DFT results

When a sheet of Hf3TaSe8 (P2/m) (2 layers) is calculated with rVV10, the computed bandgap energy is 0.0 eV. We ran PET-OMAD-S (machine-learned potential) on a neutral Ti-on-V antisite in TiV4Mo3 (P4/mmm) (32-atom cell, from the pure elements) and found that its ΔE_f is 0.1 eV. Experiment gives undoped CaMoO4 (I41/a) a band gap of 3.87 eV (powder, optical band gap). We ran hybrid DFT (HSE06) on Ni incorporated on the Mo sublattice in scheelite-type calcium molybdate (1 of 4 replaced) (remark: doubtful) and found that its computed largest gap near E_F is 1.606 eV. When Pd incorporated on the Pt sublattice (site 1 of 4) in Pt2Cu (P3m1) (1 of 24 replaced) is calculated with PET-MAD-S 1.6 (machine-learned potential), the energy of substitution is 0.1 eV. Measurements on CoNi (Fm-3m) find an ordered moment of 1.8 μB (for Co, neutron diffraction). When CoNi (R-3m) is calculated with r2SCAN+rVV10, the near-Fermi-level density of states (DOS, window half-width ≈ 0.4 eV) is 0.996 states/eV per atom, the spin polarisation near the Fermi level is -72.99 % and the largest local spin magnetic moment μ_spin is 1.909 Bohr magnetons. When CaCu2Al(10-10) surface (R-3m) (slab thickness = 12.1 Å) is calculated with r2SCAN+D3(BJ), the surface energy γ is 1.6 J/m^2. We ran PET-MAD-S 1.6 (machine-learned potential) on ScZr4Cu(101) surface (P4/mmm) (slab thickness = 12.3 Å) and found that its surface energy γ is 1.8 J/m^2. When HfPd6Zn5(010) surface (Cmmm) (slab thickness = 18.1 Å) is calculated with vdW-DF3-opt1, the near-Fermi-level density of states (DOS, window half-width ≈ 0.2 eV) is 0.472 states/eV per atom. We ran r2SCAN+SOC on rock-salt thorium monocarbide(001) surface (Fm-3m) (slab thickness = 10.6 Å) and found that its surface energy γ is 0.9 J/m^2. We ran r2SCAN+D3(BJ)-ATM on In3NP2(010) surface (Imm2) (slab thickness = 11.9 Å) and found that its ionization potential is 5.4 eV. We ran PET-MAD-S 1.6 (machine-learned potential) on PtPd3P (C2/m) (remark: without LO-TO splitting) and found that its ω_max(Γ) is 320 1/cm. When a neutral Sr vacancy in a sheet of Sr2CaI6 (45-atom supercell) is calculated with hybrid DFT (HSE06), the computed largest gap near E_F is 3.982 eV, the computed occupied-unoccupied gap is 0.688 eV, the total spin magnetic moment of the cell is 2 Bohr magnetons and the largest local spin magnetic moment μ_spin is 0.468 Bohr magnetons. When Zr incorporated on the In sublattice in Ba3In2O6 (I4/mmm) (1 of 6 replaced) is calculated with hybrid DFT (HSE06), the energy of substitution is -5.1 eV. We ran DFT (LDA) on a neutral Ga vacancy (site 2 of 2) in BaGa4O7 (C2/c) (24-atom supercell) and found that its total spin magnetic moment of the cell is 3 Bohr magnetons and its largest local spin magnetic moment μ_spin is 0.656 Bohr magnetons. When neutral O in an interstitial position in NbPt8 (I4/mmm) (27-atom supercell) is calculated with DFT (r2SCAN), the near-Fermi-level density of states (DOS, window half-width ≈ 0.4 eV) is 0.735 states/eV per atom. We ran mBEEF on a neutral Al-on-P antisite defect (site 1 of 3) in ordered Ga0.75Al0.25P0.375As0.625 (Pm) (32-atom supercell) (remark: doubtful: the moment doesn't fit the electron count, so bands are partly filled on this k-mesh) and found that its total spin magnetic moment of the cell is 0.593 Bohr magnetons and its largest local spin magnetic moment μ_spin is 0.062 Bohr magnetons. We ran DFT (r2SCAN) on CaTaNb2O8 (Cm) and found that its near-Fermi-level density of states (DOS, window half-width ≈ 0.4 eV) is 0.263 states/eV per atom and its energy of mixing ΔE_mix (reference states: CaNb3O8 and CaTa3O8, both in space group Cm) is -5.408 meV per atom. When BaMg2P2O8 (P-3) is calculated with DFT (r2SCAN), the electron effective mass m* is 0.53 m₀. We ran hybrid DFT (HSE06) on RaAs2O6(11-20) surface (P-31m) (slab thickness = 9.9 Å) and found that its CBM depth below vacuum is 3.0 eV. When Zn substituting for In in Sc3PtAu2In3 (P31m) (1 in 9) is calculated with hybrid DFT (HSE06), the near-Fermi-level density of states (DOS, window half-width ≈ 0.4 eV) is 0.381 states/eV per atom. When a neutral S vacancy (4-fold site) in Sc3S4 (I4/mmm) (35-atom host supercell, Sc-rich regime) is calculated with hybrid DFT (HSE06) (remark: doubtful: it includes the strain energy of another functional's geometry), the ΔE_f is 0.9 eV. When a neutral Zn vacancy (site 3 of 4) in Ca3LaZn8 (P3) (36-atom cell, from the pure elements) is calculated with PET-OMat-S (machine-learned potential), the ΔE_f is 0.9 eV. When Te incorporated on the Se sublattice (site 1 of 3) in TaSn3S4Se4 (Pm) (1 of 8 replaced) is calculated with HSE06+D3(BJ), the near-Fermi-level density of states (DOS, window half-width ≈ 0.4 eV) is 0.189 states/eV per atom. When Be substituting for Sn in pyrite-type SnO2 (Pa-3) (1 in 16) is calculated with DD-RSH-CAM, the computed occupied-unoccupied gap is 3.424 eV, the total spin magnetic moment of the cell is 2 Bohr magnetons and the largest local spin magnetic moment μ_spin is 0.881 Bohr magnetons.